Calculated properties

formula & space group & system & functional & result & measured \\
\hline
L10 NiFe & - & at p = 15 GPa & PBEsol & N(E$_F$) 0.586 states/eV per atom; mean Fermi velocity ⟨v$_F$⟩ 4.762 10⁵ m/s; spin polarization ratio near the Fermi energy -13.26 %; largest local magnetic moment (spin contribution) 2.381 μB & Fe0.5Ni0.5 (alloy, Fm-3m) at ambient pressure: ordered moment = 2.6 μB (for Fe, neutron diffraction and magnetometry) \\
Ge$_4$SeS$_7$ & - & two-dimensional crystal, in the unit cell of Sn$_4$SeS$_7$ & PBEsol & effective mass of electrons 0.36 m_e & - \\
Pb$_2$SeS & - & two-dimensional crystal & r2SCAN & ionisation energy 4.4 eV & - \\
RbNbF3 & Pm-3m & -1.2% uniaxial strain along [110] & PBE & average volume per atom 17 Å³/atom & - \\
PbHgSeTe & R3m & - & rSCAN & average volume per atom 38 Å³/atom & - \\
CuScSSe & Pmm2 & - & PET-MAD-S 1.6 (machine-learned potential) & ΔE$_f$ -1.3 eV/atom & - \\
BaTiO$_3$ & Amm2, #38 & [001] axis strained by +1.5%, remaining dimensions unchanged & GW (G0W0@PBEsol) & computed E$_g$ 3.9 eV & unstrained BaTiO3 (perovskite, P4mm): band gap = 3.3 eV (approximate) \\
brannerite-type CdV2O6 & C2/m & +3% biaxial strain in the (010) plane & AM05 & average volume per atom 12 Å³/atom & unstrained CdV2O6 (C2/m): volume = 12.01 Å³/atom (diffraction) \\